H2CdO2 [P-3m1], sheet, 3 layers
functional: PBEsol+D3(BJ)
electron affinity: 2.39 eV

InGaMgO4 [R3m], (11-20) surface, 6.7 Å film
functional: DFT-PBEsol
electron affinity: 4.28 eV

ordered Sc0.5Ga0.5N [P3m1, no. 156], (11-20) facet, 8.5 Å slab
functional: DFT (LDA)
electron affinity: 2.93 eV

Sb2Se3 (antimony(III) selenide) [Pnma, no. 62], 2D slab, 2-layer-thick film
functional: DFT (LDA)
electron affinity: 4.45 eV
measured: Sb2Se3 (Pnma): electron affinity 4.15 eV

ordered Sn0.5Ge0.5Se0.75Te0.25 [Pm, no. 6], 2D slab, 2-layer-thick film
functional: PBE0@PBE
remark: doubtful
electron affinity: 3.36 eV

NbOBrI [C2, no. 5], 2D slab, 1 ML
functional: PBE+D3(BJ)
electron affinity: 4.48 eV

Ga2AlP2As [P3m1, no. 156], (11-20) facet, 5.9 Å slab
functional: HSE06@PBE
electron affinity: 4.69 eV

wurtzite carborundum, (10-10) facet, H-terminated 13.4 Å slab
functional: DFT-PBEsol
electron affinity: 2.44 eV

Sn2GeSe6 [P-31m, no. 162], 2D slab, 3-layer-thick film
functional: PBE+D3(BJ)
electron affinity: 5.42 eV

ZnSe (zinc(II) selenide), (110) facet, 15.9 Å slab
functional: HSE06@PBE
electron affinity: 3.69 eV
measured: electron affinity 4.12 eV ((110) face, photoemission ionisation energy minus band gap)

cubic strontium difluoride, (311) facet, 10.6 Å slab
functional: PW91
electron affinity: 1.69 eV

Mg3Cd3S3Te2Se [P31m, no. 157], (10-10) facet, 19.5 Å slab
functional: RPBE
electron affinity: 3.94 eV

ordered Sn0.5Ge0.5Bi2Se4, 2D slab
functional: DFT-r2SCAN
remark: doubtful
electron affinity: 5.73 eV

ordered Ge0.5Si0.5O2 [Cmmm, no. 65], (010) facet, 9.2 Å slab
functional: HSE03
electron affinity: 4.99 eV

wurtzite indium(III) antimonide, (10-10) facet, 8.1 Å slab
functional: DFT-PBE
electron affinity: 3.88 eV
measured: InSb (cubic, F-43m): electron affinity 4.59 eV

WS2, sheet, under +1.2% of biaxial strain in its plane
functional: DFT-PBEsol
electron affinity: 4.02 eV

ZrO2 (zirconium oxide) [Pca21, no. 29], (100) facet, 5.3 Å slab
functional: DFT-PBEsol
electron affinity: 3.75 eV
measured: ZrO2 (phase not stated): electron affinity 2.5 eV

GaAs (gallium(III) arsenide), (110) facet, 14.1 Å slab
functional: PW91
electron affinity: 3.97 eV
measured: electron affinity 4.07 eV (single crystal, (110) face, photoelectric threshold minus gap)

bromellite (beryllia), (10-10) facet, 4.7 Å slab
functional: HSE06@PBE
electron affinity: 1.19 eV
measured: BeO (P63mc): electron affinity 1.5 eV

2H-CdI2 [P-3m1], sheet, 1 layer
functional: MS2
electron affinity: 3.73 eV

GeBiSbTe4 [R3m], sheet, 2 layers
functional: LAK
remark: doubtful
electron affinity: 4.01 eV

ZrSiC2 [P63mc, no. 186], (11-20) facet, 6.6 Å slab
functional: DFT-PBE
electron affinity: 2.80 eV

ordered SnSe0.5Te0.5 [R-3m, no. 166], (11-20) facet, 4.4 Å slab
functional: DFT (LDA)
electron affinity: 4.04 eV

WSSe [P-3m1], sheet, 2 layers
functional: RPBE
electron affinity: 4.15 eV